Simulation summary

According to hybrid DFT (HSE06), FeNiCu₂ (P4mm, no. 99) (remark: doubtful: it includes the strain energy of another functional's geometry) has an energy of formation of 0.02 eV per atom.

According to DFT (PBEsol), Ba₃LaCu₄ (P4/mmm, no. 123) has a density of states within about 0.2 eV of the Fermi level of 0.929 states/eV per atom.

Experiment gives unstrained CrN (Fm-3m) a volume of 8.92 Å³/atom (diffraction). At the DFT (PBEsol) level, chromium nitride (CrN) (I4/mmm, no. 139) (-2% uniaxial strain parallel to [100]) shows a volume of 8.4 Å³ per atom.

According to MACE-MPA-0 (machine-learned potential), Sc4Li3Zn (P4/mmm) (remark: without LO-TO splitting) has a top optical phonon of 333 cm⁻¹.

According to hybrid DFT (HSE06), Zr4InBi (Cmmm) (remark: doubtful: it includes the strain energy of another functional's geometry) has an energy of formation of -0.35 eV per atom.

According to DFT (PBEsol), MnCo2Ga3 (P4/mmm) (remark: doubtful) has a refractive index at 589 nm of 2.626 and an extinction coefficient at 589 nm of 2.765.

According to DFT (r2SCAN), AuPdCo6In4 (P3m1) has a net moment of 0.84 μB per atom.

At the DFT (LDA) level, CaAg₆Si₂ (P4/mmm, no. 123) shows an energy of formation of -0.19 eV per atom.

At the PBEsol+DMFT level, Mn₃Co₂PtNi₂ (Fmm2, no. 42) (+2.4% (001) biaxial strain, out-of-plane dimension fixed) shows a largest lasting moment of a d shell in the paramagnet of 3.383 μB and a largest instantaneous moment of a d shell of 3.577 μB.

According to DFT (PBEsol), Cd4S2SeTe (R3m) has a computed band gap of 0.00 eV.

According to B3PW91, rhombohedral potassium niobate (R3m, no. 160) ((101̄0) plane strained biaxially by -2%) has a computed smallest direct gap of 4.229 eV.

According to SevenNet-0 (machine-learned potential), Y₂AuPt₃ (P4mm, no. 99) has an elastic constant C44 of 15.05 GPa, a Poisson's ratio (Hill average) of 0.399, a longitudinal speed of sound in a polycrystal of 3.286 km/s, a transverse speed of sound in a polycrystal of 1.347 km/s and an elastic Debye temperature of 167.6 K.